- AgAuCl2 (P4_122): r2SCAN+rVV10 total magnetic moment per atom 0.00 μB per atom
- HfIrSi (P213): DFT (PBE) V/N 18.1 A^3/atom
- MnO2 (I4/m): hybrid DFT (HSE06) total magnetic moment per atom 0.00 μB per atom
- Tl2LuInTe4 (I-42m): hybrid DFT (HSE06) ΔEf -0.73 eV/atom
- Li2SrSiS4 (I-42m): DFT (r2SCAN) total magnetic moment per atom 0.00 μB per atom
- Li2RuO4 (Pc): DFT (r2SCAN) transport spin polarization for the optimal current direction 0.0 %, largest altermagnetic band splitting 0.00 eV, mean altermagnetic band splitting 0.000 eV, energy of the lowest non-altermagnetic order relative to the lowest altermagnetic order -3.5 meV per magnetic atom
- ZnCrF5 (C2/c): r2SCAN+U calculated minimum vertical gap between the valence and conduction bands 3.02 eV
- c-hafnium(IV) nitride: r2SCAN+rVV10 total magnetic moment per atom 0.00 μB per atom
- Sr4NiCoFe2O12 (R3m): DFT (r2SCAN) total magnetic moment per atom 0.00 μB per atom
- AcCl2F (P6_3/mmc): rev-vdW-DF2 total magnetic moment per atom 0.00 μB per atom
- NaBiO3 (Pnma): DFT (r2SCAN) V/N 12.9 A^3/atom; vs measured: NaBiO3 (R-3): volume = 14.31 Å³/atom (diffraction)
- ScCo2Ge2 (I4/mmm): DFT (r2SCAN) bulk modulus B 151 GPa
- Li2FeVO4 (Imm2): hybrid DFT (HSE06) V/N 8.8 A^3/atom
- Fe2O2(SO4) (R3m): r2SCAN+U maximum local moment m_max 3.83 μ_B, saturation magnetization 0.00 T, energy by which FM order is favored over the best competing order -203 meV per magnetic atom
- ThNCl (P4/nmm): r2SCAN+D4 total magnetic moment per atom 0.00 μB per atom
- Mg2MnH7 (Cmcm): DFT (r2SCAN) density ρ 2.55 g/cm^3, energy above the convex hull of competing phases -3 meV/atom, cohesive energy per atom 2.51 eV/atom
- CaLaSn (P63/mmc), no spin: DFT (r2SCAN) ΔEf -0.69 eV/atom
- Mg2SiS4 (I-4): DFT (r2SCAN) calculated minimum vertical gap between the valence and conduction bands 3.73 eV
- LiBeSb (F-43m): hybrid DFT (HSE06) total magnetic moment per atom 0.00 μB per atom
- GdCu3Al2 (Cmmm): DFT (r2SCAN) total magnetic moment per atom 0.00 μB per atom
- BaCaSn (P6_3/mmc): optB86b-vdW density ρ 4.60 g/cm^3, energy above the convex hull of competing phases 74 meV/atom, density of states at the Fermi level 0.13 per eV per atom
- PbBiO2Br (P4/mmm): hybrid DFT (HSE06) calculated band gap 1.39 eV; vs measured: PbBiO2Br (I4/mmm): band gap = 2.47 eV
- Cs3LaBr6 (R3): r2SCAN0 V/N 48.5 A^3/atom
- YAu2Al2 (C2/m), NSP calculation: DFT (r2SCAN) density ρ 8.66 g/cm^3, cohesive energy per atom 4.27 eV/atom, density of states at the Fermi level 0.506 per eV per atom